First-principles data

cubic MgZn3Se4 in Pm-3m, #221; DFT-PBEsol; crystal density 5.941 g/cm3; average nearest-neighbor distance 2.656 Å; a-axis lattice constant 5.312 Å; mean distance d_avg of the 6 nearest atoms from the Se site 2.656 Å
tetragonal MoAl2 in I4_1/amd, #141, +2% biaxial (001) strain at constant perpendicular cell length; PET-OMAD-S (machine-learned potential); elastic strain energy 11.38 meV atom⁻¹; average in-plane stress (σxx + σyy)/2 (tensile > 0) 5.881 GPa
rhombohedral Ga2SeS in R3m, #160, strained +3.38% in shear between [1-100] and [0001]; r²SCAN+D3(BJ); harmonic average of the effective mass of holes over crystal directions 0.393 m_e; elastic strain energy 0.932 meV atom⁻¹; shearing stress 0.396 GPa
monoclinic MgCdZn6O8 in Cm, #8; PBE0@PBE; calculated bandgap energy 3.27 eV
CsBa2PI2 in P-6m2, on the lattice of CsBa2PBr2; DFT (LDA) (remark: doubtful: differences from other cells or methods may come from unequal k-meshes, smearings or other settings); mean electronic dielectric constant ε∞ 5.975; long-wavelength index of refraction (isotropic average) 2.444
cubic titanium dioxide in Fd-3m, #227; PET-OMat-S (machine-learned potential); volume per atom 24.8 Å3/atom; vs lab value: TiO2 (P42/mnm): volume 10.38 Å³/atom (diffraction)
tetragonal HfTiN2 in P4/mmm, #123, P = 4 GPa; DFT-PBEsol; ΔV/V0 -1.332 %
Ga2AlAs3 in I-4m2; DFT-PBEsol; crystal density 4.705 g/cm3; average nearest-neighbor distance 2.461 Å
RuNiCl6, nanosheet, +1% in-plane biaxial strain; LAK; electron affinity χ 6.18 eV
monoclinic GeSi5N8 in Pm, #6, +3% equibiaxial strain in (010); PET-MAD-S 1.6 (machine-learned potential); volume per atom 11.2 Å3/atom
cubic ScInO3 in Pm-3m, #221; DFT-PBEsol; bulk modulus B 139 GPa
monoclinic In3Ga4AlP8 in Pm, #6; DFT-PBE; harmonic average of the effective mass of holes over crystal directions 0.187 m_e